Computed values

According to DFT-r2SCAN, Ca2PtSr in Cmcm, No. 63 has a width of the photon-energy interval showing hyperbolic behaviour of 0.00 eV, a chroma √(a*² + b*²) of 16, a CIE 1976 lightness (L*) of 81, a color coordinate a* of -3, a color coordinate b* of 16 and a smallest principal plasma frequency ħω_p of 2.16 eV. According to r²SCAN+rVV10, CrTe4Ti2 in C2/m, No. 12 has a maximum atomic magnetic moment μ_max of 3.59 Bohr magnetons, a μ_0M_s of 0.40 T, an absolute value of the spin polarization at EF of 99 % and a min(E_non-FM) − EFM of 16 meV per magnetic atom. According to optB86b-vdW, 4Hc-Se2Ta has a magnetization M of 0.00 μB/atom. At the a learned potential, which relaxed it where DFT didn't level, LiOs2Y2 in P4/mbm, No. 127 shows a V (MLIP-relaxed) of 20.69 A^3/atom, a ML-potential formation energy at its own relaxed geometry of 0.149 eV per atom and an energy above hull after MLIP-only relaxation of 367 meV/atom. At the anisotropic Eliashberg theory in PBEsol level, Pd6SiAs2 in P-62m shows an anisotropic Eliashberg Tc of 0.5 K. At the PBEsol with independent particles and HSE06's gap level, Cs2O7S2 in P1, No. 1 (gap: HSE06, wavelength: 589, thickness: 500) shows a high-frequency dielectric constant ε∞ in the independent-particle approximation of 2.40. At the r²SCAN+rVV10 level, Ba2Ga2Se in R-3m, No. 166 shows a magnetization M of 0.00 μB/atom. According to optB86b-vdW, SeTe in P2, No. 3 has a ΔEf of 0.01 eV per atom. According to DFT-r2SCAN, As2P7Sn12 in P-3m1, No. 164 has a ΔEf of -0.01 eV per atom. At the DFT-PBEsol level, LiPt2Zn in P4/mmm shows a magnetization M of 0.00 μB/atom. According to DFT-HSE06, H3Li3O2 in P2_1/m, No. 11 has a calculated lowest direct bandgap of 5.22 eV. At the DFT-r2SCAN level, Cs3CuS4Ti in P2/c, No. 13 (temperature: 300) shows a Γ_4ph/Γ_total of heat-carrying phonons at 300 K (r2SCAN, BTE) of 18 % and a phonon mean free path at 50% cumulative lattice thermal conductivity at 300 K (BTE, r2SCAN) of 3.5 nm. At the DFT-r2SCAN level, BaGa12O19 in P6_3mc, No. 186 shows a magnetization M of 0.00 μB/atom. According to DFT-PBEsol, AlH3La2Si in Pm, No. 6 has a square-wire resistivity ρ (w = 8 nm, T = 300 K) of 61.8 μΩ·cm. At the r²SCAN+rVV10 level, Na2PoTe in Cmcm shows a ΔEf of -0.69 eV per atom. According to DFT-r2SCAN, Cu2O2Pb in C2/c, No. 15 has a cell volume per atom of 15.0 A^3/atom. In experiments on it, the volume is 15.08 Å³/atom (diffraction).